Calculated properties

magnesium tin oxide MgSn₅O₆ (P4mm), -0.8% biaxial strain in the (001) plane; r2SCAN+D3(BJ); volume per atom: 17 Å^3/atom
Bi8Te9 (R-3m), +1.5% biaxial strain in the (0001) plane; PBE+D3(BJ); volume per atom: 34 Å^3/atom [expt.: unstrained Bi8Te9 (R-3m): volume 34.02 Å³/atom (diffraction)]
Mn2Ni2N (Cmmm); MACE-MPA-0 (machine-learned potential); volume per atom: 11 Å^3/atom
ordered Sn₀.₂Si₀.₈C (Imm2), -1% biaxial strain in the (001) plane; DFT-PBEsol; a-axis lattice constant: 3.135 Å; cell length b: 15.75 Å; cell parameter along the c axis: 4.520 Å; volumetric mass density: 4.333 g/cm³; average nearest-neighbour interatomic distance: 1.897 Å; d_min(Sn–first shell): 2.101 Å